Simulation summary

With GW (G0W0@LDA), we obtain for yttrium orthoaluminate (YAlO$_{3}$) (P3m1) a calculated energy band gap of 4.55 eV.
Calculations on Pb2SSe (R-3m) with r²SCANh yield a calculated energy band gap of 1.12 eV. When PbS0.5Se0.5 (alloy, Fm-3m) is measured, the band gap is 0.33 eV (300 K).
With PBE+U, we obtain for BiMn$_{2}$Br (P3m1) (constrained to the Mn$_{2}$BiCl lattice) a calculated energy band gap of 0.00 eV.
With AM05, we obtain for Co$_{6}$TiGe$_{4}$Si$_{2}$ (P-6m2) a calculated energy band gap of 0.00 eV.
Calculations on frankdicksonite (barium fluoride) with GW (G0W0@PBE) yield a calculated energy band gap of 9.42 eV. Experiment gives it a band gap of 11.0 eV (cubic fluorite).
With r²SCAN, we obtain for LuRbPI (R3m) (under 4 GPa) a calculated energy band gap of 2.36 eV.
Calculations on zirconium silicate (ZrSiO$_{4}$) (Cmmm) with PBE yield a calculated energy band gap of 1.40 eV. Experiment gives ZrSiO4 (I41/amd) a band gap of 7.1 eV (estimate from synchrotron-excited luminescence spectra).
With LAK, we obtain for Rb2ZnSeSO6 (R-3m) a calculated energy band gap of 4.59 eV.
Calculations on zirconium trisulfide (ZrS$_{3}$) (P2$_{1}$/m) (constrained to the TiS$_{3}$ lattice) with PBE yield a calculated energy band gap of 0.15 eV. As measured, unstrained ZrS3 (monoclinic, P21/m) has an optical gap of 2.17 eV (single crystal, optical transmission).
With PBEsol, we obtain for Ag2PdO2 (Immm) (+1.5% shear strain between [010] and [001]) a calculated energy band gap of 0.00 eV.
With PBEsol, we obtain for SnTi2N2O (I4mm) a calculated energy band gap of 0.00 eV.
With HSE06@PBE, we obtain for ordered Mg$_{0.75}$Zn$_{0.25}$O (P-43m) ((001)-plane biaxial strain: -1.5%) a calculated energy band gap of 4.32 eV.